F₆PbRbRh (#216), at a pressure of 2 GPa by PET-OMat-S (machine-learned potential) => mean atomic volume 15 Å^3/atom
AlGa₃NSb₃ (#160) by LAK => mean atomic volume 26 Å^3/atom
Ca₂S₆Sc₃ (#12) by PBEsol => mean atomic volume 21 Å^3/atom
ZnMn2CrO6 (R3), -0.75% biaxial strain in the (0001) plane by PBEsol => mean atomic volume 9 Å^3/atom
rhombohedral S (#148), -0.75% isotropic strain within the (112̄0) plane by HSE06+D3 => mean atomic volume 26 Å^3/atom; vs lab value: unstrained S (R-3): volume = 23.56 Å³/atom (183 K, diffraction)
BiCa₂I (#123), ordered, space group P2/m, 67% unlike pairs by MACE-MPA-0 (machine-learned potential) => mean atomic volume 35 Å^3/atom
Nb3Ru2Mo4 (P-3m1) by PBEsol => mean atomic volume 16 Å^3/atom
RuTa₃ (#123) by r2SCAN => mean atomic volume 17 Å^3/atom
AlSc₂Se (#160) by PET-MAD-S 1.6 (machine-learned potential) => mean atomic volume 21 Å^3/atom
Mo5Cu (C2/m) by MACE-MPA-0 (machine-learned potential) => mean atomic volume 15 Å^3/atom
Na2Zn2GeSn (P-6m2) by HSE06 => mean atomic volume 21 Å^3/atom
Ba3SeO6 (R-3) by HSE06 => mean atomic volume 16 Å^3/atom
BiGeScTe₂Y₃ (#6) by HSE03 => mean atomic volume 28 Å^3/atom
S₂Sn (#227), at a pressure of 2 GPa by PET-MAD-S 1.6+D3(BJ) (machine-learned potential) => mean atomic volume 22 Å^3/atom
MnRh₅ (#65) by r2SCAN => mean atomic volume 14 Å^3/atom
Br₂ISn (#12) by MACE-MPA-0+D3(BJ) (machine-learned potential) => mean atomic volume 43 Å^3/atom
SnGe12Si (R3m), at 8 GPa by PBEsol => mean atomic volume 21 Å^3/atom
WP2 (C2/m) by r2SCAN => mean atomic volume 15 Å^3/atom; vs lab value: volume = 14.60 Å³/atom (diffraction)
RhSn₂ (#225) by PET-OMat-S (machine-learned potential) => mean atomic volume 22 Å^3/atom; vs lab value: RhSn2 (I4/mcm): volume = 19.37 Å³/atom (diffraction)
FeCo15Ni4 (P4/mmm), at 2.5 GPa by PET-OMat-S (machine-learned potential) => mean atomic volume 11 Å^3/atom
AgBa₂Pd₂ (#15) by MACE-MPA-0 (machine-learned potential) => mean atomic volume 28 Å^3/atom
Mo₂SSe₇W₂ (#156), +0.5% isotropic strain within the (0001) plane by GFN1-xTB (tight binding) (remark: doubtful: it relaxed to a cell whose proportions differ from the given one's by over 8%) => mean atomic volume 19 Å^3/atom
GeO2 (Fm-3m) by r2SCAN+D3(BJ) => mean atomic volume 9 Å^3/atom; vs lab value: GeO2 (P42/mnm): volume = 9.26 Å³/atom (diffraction)
HfLa₂O₆Sr (#148) by SevenNet-l3i5 (machine-learned potential) => mean atomic volume 16 Å^3/atom